DFT results

| Formula | Symmetry | System | lab value | Method | Remark | Result |
|---|---|---|---|---|---|---|
| ZnBF5 | C2/c | Ga substituting for Zn, 1 in 4 | - | PET-OMat-S+D3(BJ) (machine-learned potential) | - | substitution energy 1.2 eV |
| ZnAgPSO3 | P1, no. 1 | - | - | LMBJ | doubtful | hole mass (harmonic mean over directions) 2.610 m_e |
| ZnBeSe2 | P-4m2, no. 115 | I substitutional on Se (I_Se), 1 in 16 | - | GGA-PBEsol | - | calculated widest gap near the Fermi level 2.069 eV; calculated gap between filled and empty levels 0.000 eV |
| Zn3MgS4 | Pmm2, no. 25 | - | Zn0.75Mg0.25S (alloy, P63mc): band gap = 3.95 eV (film, 300 K, optical transmission) | OFR2 | - | calculated widest gap near the Fermi level 2.466 eV; calculated gap between filled and empty levels 2.466 eV |
| PdRbCsS2 | Imm2, no. 44 | neutral vacancy on the Pd sublattice (V_Pd), 35-atom cell | - | DD-r²SCANH | doubtful | calculated widest gap near the Fermi level 1.883 eV |
| MgCa4 | I4/m, no. 87 | - | - | r²SCAN+rVV10 | - | energy of formation 0.0 eV/atom |
| Sc6Ge2PS3 | P-1 | - | - | HISS | - | density of states within about 0.4 eV of the Fermi level 0.165 states/eV per atom |
| Sr5SSe4 | I4/mmm, no. 139 | neutral vacancy on the Sr sublattice (V_Sr) (next to 4 S and 2 Se), 30-atom cell, from the pure elements | - | r²SCAN+rVV10 | doubtful: it includes the strain energy of another functional's geometry | defect formation energy 7.9 eV |